Calculations on CSe2 [C2/c, No. 15] with rVV10 yield a bulk modulus of 9 GPa.

Calculations on GaVO4 [C2/m] (on the lattice of GaNbO4) with DFT (PBEsol) (remark: doubtful) yield a mean electron mass of 2.37 m_e.

Calculations on RuTeCl [P-1, No. 2] (ordered P-1 structure with 62% unlike-atom pairs) with N12 (remark: doubtful: it includes the strain energy of another functional's geometry) yield an energy relative to the C2/m order of 21.03 meV/atom.

With PBEsol+DMFT, we obtain for Mo4Ag3O12 [Im-3] a computed band gap of 0.00 eV.

Calculations on V10MnCuSi4 [I-42m, No. 121] (P = 20 GPa) with DFT (PBEsol) yield a density of states within about 0.4 eV of the Fermi level of 0.692 states/eV per atom.

With r2SCAN meta-GGA, we obtain for Pb5HgSe6 [C2/m, No. 12] (biaxial ε∥ = -1.5%, (001) plane) a computed smallest direct gap of 1.001 eV.

With r2SCAN meta-GGA, we obtain for Bi4SnS4 [C2/m, No. 12] a mean distance from the S site to its first shell of neighbours of 2.923 Å.

Calculations on Ir2CuAl4 [R-3m, No. 166] (biaxial ε∥ = +0.5%, (0001) plane) with PET-OMAD-S (machine-learned potential) yield a volume of 14.6 Å³/atom.

As measured, C18H12 (C2/c) at ambient pressure has an optical gap of 3.3 eV (20 K, transmission EELS). Calculations on chrysene (C18H12) (P = 1.5 GPa) with HSE06+D3 yield a computed smallest direct gap of 3.132 eV and a hole mass (harmonic mean over directions) of 1.604 m_e.

With MS-PBEl, we obtain for PtSbSe [Pmn21, No. 31] a density of states within about 0.2 eV of the Fermi level of 0.492 states/eV per atom and an energy relative to the P213 structure of 14.34 meV/atom.

Calculations on Ag3BiO4 [Aem2, No. 39] with DFT (PBEsol) yield a density of 8.668 g/cm³, a mean distance to the nearest neighbour of 2.122 Å, a lattice constant a of 6.961 Å, a lattice constant b of 8.853 Å and a lattice constant c of 7.418 Å.

With DFT (PBEsol), we obtain for orthorhombic NiGe [Pnma, No. 62] (uniaxial [001] strain of -1%) a density of states within about 0.2 eV of the Fermi level of 0.268 states/eV per atom, an energy relative to the unstrained cell of 0.608 meV/atom and a uniaxial stress, positive in tension of -1.351 GPa.

With HISS, we obtain for Rh2Zn3Pt3 [C222, No. 21] a density of states within about 0.2 eV of the Fermi level of 0.510 states/eV per atom.

With PBEsol+DMFT, we obtain for SrLaVO4 [Fmm2, No. 42] a computed band gap of 0.00 eV.

Calculations on TiSn3SSe7 [P3m1, No. 156] (biaxial ε∥ = -0.75%, (0001) plane) with PBEsol0 yield a computed band gap of 1.26 eV.

With HSE06 hybrid DFT, we obtain for Al6N5As [R3] a computed smallest direct gap of 3.273 eV, a shear modulus (Hill average) of 98.70 GPa, a Young's modulus (Hill average) of 248.2 GPa, an elastic constant C11 of 321.0 GPa, an elastic constant C12 of 118.3 GPa and an elastic constant C13 of 85.57 GPa.